## tetragonal W9P [P4/nmm]
GGA-PBE results
magnetization M: 0.0 Bohr magnetons per atom

## hexagonal Sc3Pd3SbAs2 [P-62m]
r²SCAN results
volumetric mass density: 7.41 g/cm^3
formation energy with respect to competing phases: 41 meV per atom
crystal binding energy relative to isolated atoms: 4.78 eV atom⁻¹
density of states at the Fermi energy: 0.15 per eV per atom

## tetragonal CrMoN3 [P4/nmm]
r²SCAN results
volumetric mass density: 5.56 g/cm^3
crystal binding energy relative to isolated atoms: 4.97 eV atom⁻¹
density of states at the Fermi energy: 0.36 per eV per atom

## alpha-CoI2 [P-3m1]
r2SCAN+U+rVV10 results
magnetization M: 0.0 Bohr magnetons per atom

## tetragonal Ru2VGa [P4/mmm]
r²SCAN results
volumetric mass density: 10.02 g/cm^3
formation energy with respect to competing phases: 65 meV per atom
crystal binding energy relative to isolated atoms: 5.50 eV atom⁻¹
density of states at the Fermi energy: 0.471 per eV per atom

## monoclinic Be2As2O7 [Pm]
r2SCAN+rVV10 results
E_f: -1.7 eV atom⁻¹

## orthorhombic KCo4S4 [Cmmm]
HSE results
electronic band gap at the HSE06 level: 0.94 eV

## orthorhombic SrCaAg [Pnma]
r²SCAN results
cell volume per atom: 34 Å³/atom

## CeCr2Si2N [P4/mmm]
GGA-PBE results
cell volume per atom: 14 Å³/atom

## orthorhombic TiH3 [Pnnm]
r²SCAN results
magnetization M: 0.0 Bohr magnetons per atom

## CeIrSi [Pnma]
r²SCAN results
cell volume per atom: 19 Å³/atom
experiment: CeIrSi (P213): volume = 20.75 Å³/atom (diffraction)

## triclinic KFeI4 [P-1]
r2SCAN+rVV10 results
E_f: -0.8 eV atom⁻¹